DFT results

Crystal  Symmetry  System  experiment  Functional  Remark  Result
β-InSe  -  started as P63/mmc  a = 4, c = 16.62 Å (powder, X-ray diffraction), density = 5.55 g/cm³ (hexagonal)  PBE+D3(BJ)  -  a-axis length 4.032 Å; c-axis lattice parameter 16.77 Å; crystallographic density Dx 5.453 g/cm^3; average nearest-neighbor distance ⟨dNN⟩ 2.660 Å; minimum nearest-neighbour distance for In 2.660 Å
cubic BaZrO3  Pm-3m  -  shear modulus = 103 GPa, Young's modulus = 240.5 GPa (polycrystal, 96% dense, 298 K)  PBEsol  -  GH 98.01 GPa; Young's modulus (Voigt–Reuss–Hill average) 244.9 GPa; single-crystal elastic constant C11 323.8 GPa; single-crystal elastic constant C12 82.64 GPa; single-crystal elastic constant C44 85.31 GPa
CdHgS2  P-4m2  -  -  r²SCAN+D4  -  electron band mass 0.08 m0
CoNiO2  P2/m  -1.2% biaxial strain in the (001) plane  -  SevenNet-l3i5 (machine-learned potential)  doubtful: it relaxed to a cell whose proportions differ from the given one's by over 8%  E_strained − E_unstrained 2.437 meV per atom; mean biaxial stress (tension positive) -3.512 GPa
SiGe  P3m1  at 1 GPa  -  GLLB-SC  -  electron band mass 0.27 m0
ZrNiSi2  P4/mmm  -  -  WC  -  density of electronic states g(E) within roughly 0.2 eV on either side of the Fermi level 0.466 states/eV per atom; mean Fermi velocity ⟨vF⟩ 4.816 10⁵ m/s
W-Mo-Al compound WMo2Al  No. 40  -  -  LDA  -  density of electronic states g(E) within roughly 0.2 eV on either side of the Fermi level 0.443 states/eV per atom
lithium calcium gallium arsenide LiCaGaAs2  No. 156  -  -  PBE  -  average volume per atom 22.0 Å^3/atom